DFT results

tetragonal Bi2Cu2O2SSe in P4mm, #99 | SCAN0 | theoretical smallest direct gap 2.262 eV [measured: BiCuOS0.5Se0.5 (alloy, P4/nmm): band gap = 0.89 eV (infrared diffuse reflectance)]
Ga2Al3As5 in Cm | DFT-HSE06 | theoretical smallest direct gap 2.212 eV
monoclinic Ga2AlAs3 (gallium aluminum arsenide) in Cm, #8 | mBJ | theoretical smallest direct gap 1.722 eV
rhombohedral Ag2LiPCl6 in R3, #146 | DFT-HSE06 | theoretical smallest direct gap 4.415 eV
cinnabar (HgS), -1.5% (11-20) biaxial strain | HSE06+D3 (remark: doubtful: two programs disagree under rev-vdW-DF2) | theoretical smallest direct gap 2.524 eV [measured: unstrained HgS (hexagonal, P3121): band gap = 2.0 eV (300 K)]
C8H26Al2N4 in P-1 | r²SCAN+D3(BJ) | theoretical smallest direct gap 4.241 eV
monoclinic C8H18N2S4 in C2/m, #12 | ωB97X | theoretical smallest direct gap 7.783 eV
Cd2Bi2O7 in C2/m | DFT-r2SCAN (remark: doubtful: the gap is so narrow that the bands may be crossed or inverted) | theoretical smallest direct gap 0.566 eV
Tl2SCl4Br2 in I4/mmm | DD-RSH-CAM | theoretical smallest direct gap 3.537 eV
Ga2S2Te in I41md, -3% biaxial strain in the (110) plane | DD-PBE0 | theoretical smallest direct gap 2.955 eV
rhombohedral Ba6MoWO12 (barium molybdenum tungsten oxide) in R-3, #148, +2% (10-10) biaxial strain | DFT-PBEsol | theoretical smallest direct gap 2.607 eV
rhombohedral InGa6As7 (indium gallium arsenide) in R3, #146 | r²SCAN+SOC | theoretical smallest direct gap 0.633 eV
trigonal Ba3Fe3Si2TaO14 in P321, #150, 120° spin structure | DFT-HSE06 | theoretical smallest direct gap 4.234 eV | largest spin moment on one atom 4.142 μB | energy relative to the parallel start -20.47 meV per Fe atom
Ca2ZrTiO6 in P4/mmm | DD-r²SCANH | theoretical smallest direct gap 4.113 eV | median energy of the optical transitions 9.157 eV
rhombohedral SnZn2GeS6 in R3, #146 | HSE06+D3(BJ) | theoretical smallest direct gap 2.114 eV
triclinic C46H26Br6N8O12 in P-1, #2 | DD-r²SCANH | theoretical smallest direct gap 3.389 eV